Calculated properties

compound	symmetry	case	method	remark	result	expt.
hexagonal LiO	P63/mmc	+1% uniaxial strain along [11-20], other dimensions held	HSE06@PBE	-	calculated lowest direct bandgap 4.440 eV	unstrained LiO (P63/mmc): optical gap = 3.0 eV (powder, 295 K, UV/Vis diffuse reflectance)
wurtzite gallium monoarsenide	P6_3mc	-	LDA	-	bulk modulus B 74 GPa	GaAs (F-43m): bulk modulus = 75.5 GPa
silver lithium sulfide (AgLiS)	Cmcm	-	LDA	-	E_form -0.7 eV per atom	-
TiSiO4	Cmmm	-	PBEsol	-	bulk modulus B 257 GPa	-
Mo2SSe3	-	two-dimensional (2D) nanosheet, +1.5% uniaxial strain along the shortest lattice vector	MACE-MPA-0 (machine-learned potential)	-	strain energy E_s 2.326 meV atom⁻¹; σ_2D (uniaxial, tensile positive) 1.557 N/m	-
chromium titanium niobium nitride (CrTiNbN3)	P-3m1	P-3m1-type order, 0% pairs of dissimilar atoms	PBEsol	-	net magnetization 0.3 μ_B/atom	-
GeTiCSn	P3m1	-	MACE-MPA-0 (machine-learned potential)	doubtful: it relaxed to a cell whose proportions differ from the given one's by over 8%	VRH shear modulus G 13.65 GPa; Young's modulus E in the Hill approximation 38.61 GPa; elastic stiffness c11 90.16 GPa; elastic stiffness c12 71.38 GPa; elastic stiffness c13 57.61 GPa; elastic stiffness c33 129.0 GPa	-
InGaSb2	C222	-	LDA	doubtful: it includes the strain energy of another functional's geometry	E_form 0.0 eV per atom	-